compound; space group; case; theory; remark; average volume per atom [Å³/atom]; lab value
Cu₂ZnIn₂S₅; Cm, no. 8; -; DFT-PBEsol; -; 20; -
CaAg₃Ge; P4mm, no. 99; -; PET-OMat-S (machine-learned potential); -; 22; -
LaRu₂Zn₂C; P4/mmm, no. 123; -; r2SCAN+SOC; -; 16; -
low-temperature orthorhombic sodium cyanide; Pmmn, no. 59; -; DFT-r2SCAN; -; 16; -
β-gold monoselenide; -; uniaxial [001] strain of +0.5%; HSE06+D3(BJ); -; 22; unstrained AuSe (C2/m): volume 23.02 Å³/atom (diffraction)
ordered Hf₀.₅Ti₀.₅Te₂; P2/m, no. 10; 6 GPa; rVV10; -; 26; -
L21 TaFe₂Al; -; -; DFT-r2SCAN; -; 13; -
Ba₂MgAu; P3m1, no. 156; -; DFT-PBEsol; -; 41; -
TiSi₂C₃; P3m1, no. 156; -; PET-OMAD-S+D3(BJ) (machine-learned potential); -; 11; -
GaAlB₂Sb₄; Amm2, no. 38; -; DFT (LDA); -; 22; -
TaSi; Immm, no. 71; -; SevenNet-l3i5 (machine-learned potential); doubtful: it relaxed to a cell whose proportions differ from the given one's by over 8%; 16; -
SrAlB₂O₆; R3̄, no. 148; -; DFT-PBEsol; -; 11; -
Be₂Zn₃S₂Se₃; R3m, no. 160; -; PBE0; -; 19; -
Sr₂CdI₆; P3̄1m, no. 162; 1.5 GPa; r2SCAN+D3(BJ); -; 39; -
L12 NbIr₃; -; -; SCAN; -; 14; volume 14.72 Å³/atom (diffraction)
potassium hydrogen fluoride (KHF₂); R3̄m, no. 166; -; DFT (LDA); -; 16; KHF2 (I4/mcm): volume 13.68 Å³/atom (diffraction)
CdHfN₂; R3̄m, no. 166; biaxial ε∥ = -1.6%, (0001) plane; PET-OMat-S (machine-learned potential); -; 13; -
NaNbS2; P-6m2; -; HSE03; -; 18; NaNbS2 (P63/mmc): volume 17.81 Å³/atom (diffraction)
BaCaBeSb₂; Cmc2₁, no. 36; 1 GPa; r2SCAN+SOC; -; 29; -
PtNiGa; P63/mmc; -; DFT-r2SCAN; -; 13; -
SrBiAsO₆; P312, no. 149; -; DFT-PBEsol; -; 14; -
Al5AsSb4; R3m; at 1.5 GPa; DFT-PBEsol; -; 27; -
Y₂AgGe; Amm2, no. 38; -; DFT-r2SCAN; -; 24; -
Pt₃IrSi₂; Cm, no. 8; -; DFT-PBEsol; doubtful: it relaxed to a cell whose proportions differ from the given one's by over 8%; 15; -